Computed values

At the r²SCAN+DMFT at 600 K with a fixed double counting level, YFe₂B₂ in I4/mmm (double counting: fixed, bands: r2scan, kelvin: 600) shows a percentage of magnetic-ion-derived states at the poorer edge of the DMFT gap Eg, reported as 0 if Eg is zero or set by a wide band of 0.00 %.
At the r²SCAN level, the (10-17) surface of MnIr3 in R-3m shows a work function φ of 4.98 eV.
At the r²SCAN level, Ti₂GeN in P6₃/mmc shows an incompressibility of 180 GPa.
At the r²SCAN level, Gd₂RuO₅ in C2/m (remark: the magnetic order is undecided) shows a total magnetic moment per atom of 0.00 μ_B/atom.
According to r²SCAN, the (213) surface of Mn2NiCu in I4/mmm has a work function φ of 4.20 eV.
At the r²SCAN level, Zn₂BeO₃ in P2₁/c shows an enthalpy of formation of -2.02 eV atom⁻¹.
In experiments on FeSe2 (Pnnm), the density is 7.134 g/cm³ (300 K). According to r²SCAN+rVV10, iron diselenide (FeSe₂) in P-3m1 has a mass per unit volume of 6.08 g/cm^3, a signed distance to the hull of all other phases (positive above) of 90 meV atom⁻¹, an atomisation energy per atom of 3.69 eV atom⁻¹ and a density of states at the Fermi level of 0.62 per eV per atom.
At the r²SCAN+rVV10 level, Co₂NbTe₆ in P-3m1 shows an enthalpy of formation of -0.29 eV atom⁻¹.
According to HSE06, Mg₅Ni₂O₈ in P-3m1 has a calculated lowest direct bandgap of 2.10 eV.
According to r²SCAN, SrCrCoPdP₃ in P2₁/m has a site magnetic moment (max.) of 2.20 μ_B, a μ0M of 0.00 T and an abs((N_↑ − N_↓)/(N_↑ + N_↓)) at EF of 0.00 %.
At the r²SCAN+rVV10 level, CoRhBi₂ in P-3m1 shows a mass per unit volume of 11.73 g/cm^3, a signed distance to the hull of all other phases (positive above) of 226 meV atom⁻¹, an atomisation energy per atom of 3.92 eV atom⁻¹ and a density of states at the Fermi level of 0.63 per eV per atom.
According to G0W0 with spin-orbit coupling, AlGeSiTe in P-3m1 has a calculated VBM–CBM gap of 1.44 eV.
At the r²SCAN level, Sr2GeO3 in P63cm shows an average volume per atom of 16.2 Å³ per atom.
In the lab, Pd3Pb2As (Cmc21) shows a volume of 19.69 Å³/atom (diffraction). According to r²SCAN, Pd₃Pb₂As in Cmc2₁ has an average volume per atom of 20.1 Å³ per atom.
At the DD-RSH-CAM with spin-orbit coupling level, NaSrSb in P-62m shows a calculated difference between the lowest direct and fundamental band gaps (E_dir − Eg) in DD-RSH-CAM of 0.00 eV.
At the r²SCAN level, HoIr₃B in Pm-3m shows an average volume per atom of 14.7 Å³ per atom.
According to r²SCAN+U, a (01-15)-oriented Ni₅O₈ surface in R-3m (remark: may be polar) has a surface formation energy of 1.20 J/m².
According to r²SCAN+rVV10, Gd₂SnO₅ in C2/m has an enthalpy of formation of -3.13 eV atom⁻¹.
According to r²SCAN, TaNiB in Cmcm has an average volume per atom of 11.0 Å³ per atom.
According to r²SCAN+rVV10, Co₂Al₂S₅ in Pm has an average volume per atom of 18.9 Å³ per atom.
At the PBEsol level, RuRhAs₂ in Pmn2₁ shows an average volume per atom of 15.1 Å³ per atom.
According to r²SCAN, Nb₇Fe₈Sb₈ in F-43m has a mass per unit volume of 8.20 g/cm^3, a signed distance to the hull of all other phases (positive above) of 90 meV atom⁻¹, an atomisation energy per atom of 4.62 eV atom⁻¹ and a density of states at the Fermi level of 0.31 per eV per atom.
According to r²SCAN+U+rVV10, FeZrF₇ in P2₁/c has an average volume per atom of 12.5 Å³ per atom.
According to HSE06, LiNbO3-type FeScO₃ has a calculated lowest direct bandgap of 4.11 eV, a mass per unit volume of 4.57 g/cm^3 and a signed distance to the hull of all other phases (positive above) of 31 meV atom⁻¹.